Calculated properties

Q: What does HSE06 give for Mn5Se2S3 (R3m)?
A: The mean atomic volume is 23.6 Å3/atom.

Q: What does r2SCAN give for monoclinic Ba₃LaCu₃NiO₈ (C2/c, #15)?
A: The mean atomic volume is 15.0 Å3/atom.

Q: What does r2SCAN give for ZrZn2Al2 (Cmmm)?
A: The mean atomic volume is 16.2 Å3/atom.

Task: estimate the r2SCAN result for hexagonal TiNiP (P-62m, #189).
Answer: mean atomic volume 12.4 Å3/atom

Task: estimate the r2SCAN result for half-Heusler ZrCoSb (F-43m, #216).
Answer: mean atomic volume 18.6 Å3/atom

Q: What does r²SCAN+U give for CsTiF4 (P4/mmm)?
A: The mean atomic volume is 17.8 Å3/atom.
In the lab, CsTiF4 (P4/nmm) shows a volume of 16.91 Å³/atom (diffraction).

Task: estimate the r²SCAN+rVV10 result for monoclinic KCu₃S₂ (C2/m, #12).
Answer: mean atomic volume 17.4 Å3/atom
Measurements on it find a volume of 18.23 Å³/atom (diffraction).

Task: estimate the r²SCAN+rVV10 result for tetragonal RaCd₂P₂ (I4/mmm, #139).
Answer: mean atomic volume 25.4 Å3/atom

Task: estimate the PBE result for CrAsS4 (P2/m).
Answer: mean atomic volume 22.9 Å3/atom

Task: estimate the r²SCAN+U result for cubic Ba₂MnPoO₆ (Fm-3m, #225).
Answer: mean atomic volume 14.2 Å3/atom

Q: What does r2SCAN give for NpIr2Ge2 (I4/mmm)?
A: The mean atomic volume is 18.0 Å3/atom.

Task: estimate the r2SCAN result for hexagonal Zr₆SnBAs (P-6, #174).
Answer: mean atomic volume 19.8 Å3/atom

Q: What does PBE give for B1 AlN?
A: The mean atomic volume is 8.4 Å3/atom.
In experiments on AlN (P63mc), the volume is 10.43 Å³/atom (diffraction).

Q: What does r²SCAN+U+rVV10 give for tetragonal Rb₂VBr₄F₂ (I4/mmm, #139)?
A: The mean atomic volume is 28.1 Å3/atom.

Task: estimate the r2SCAN result for CaBe2Ge2-type CeNi₂As₂.
Answer: mean atomic volume 16.6 Å3/atom

Task: estimate the r2SCAN result for orthorhombic Sc₇ZrTi (Ama2, #40).
Answer: mean atomic volume 23.8 Å3/atom

Q: What does r2SCAN give for hexagonal CaHg₃ (P6₃/mmc, #194)?
A: The mean atomic volume is 24.5 Å3/atom.

Q: What does r²SCAN+U give for tetragonal KPdCrF₆ (P4/nmm, #129)?
A: The mean atomic volume is 15.0 Å3/atom.

Task: estimate the r²SCANh result for Mg2SnGeP4 (I-4).
Answer: mean atomic volume 23.4 Å3/atom

Task: estimate the vdW-DF-cx result for rhombohedral Pb₂SnBr₆ (R-3m, #166).
Answer: mean atomic volume 34.7 Å3/atom

Q: What does r2SCAN give for orthorhombic SrZnAs₂ (Imm2, #44)?
A: The mean atomic volume is 23.1 Å3/atom.

Task: estimate the r2SCAN result for orthorhombic Ca₃Al₂Ge₂ (Immm, #71).
Answer: mean atomic volume 24.8 Å3/atom

Q: What does HSE06 give for rhombohedral Rb₂Lu₃AuO₆ (R-3m, #166)?
A: The mean atomic volume is 16.2 Å3/atom.

Task: estimate the r2SCAN result for orthorhombic Na₂CrS₂ (Ibam, #72).
Answer: mean atomic volume 21.2 Å3/atom

Q: What does r2SCAN give for orthorhombic YCuTe₂ (Pnma, #62)?
A: The mean atomic volume is 28.4 Å3/atom.

Task: estimate the r²SCAN+rVV10 result for trigonal LiRhRuI₆ (P312, #149) (no spin).
Answer: mean atomic volume 29.8 Å3/atom

Task: estimate the HSEsol result for K4GeSe4 (P-43m).
Answer: mean atomic volume 31.9 Å3/atom

Q: What does r²SCAN+D4 give for cubic SBr₃ (Pm-3m, #221)?
A: The mean atomic volume is 32.3 Å3/atom.

Q: What does r²SCAN+rVV10 give for orthorhombic LaAuGa₂ (Cmcm, #63) (no spin)?
A: The mean atomic volume is 20.6 Å3/atom.

Task: estimate the r2SCAN result for hexagonal LiCuS (P6₃mc, #186).
Answer: mean atomic volume 13.6 Å3/atom

Q: What does r2SCAN give for cubic TiH₃ (Fm-3m, #225)?
A: The mean atomic volume is 5.6 Å3/atom.

Q: What does PBE give for tetragonal Cs₂Li₂TiTe₄ (P4₂/mcm, #132)?
A: The mean atomic volume is 37.9 Å3/atom.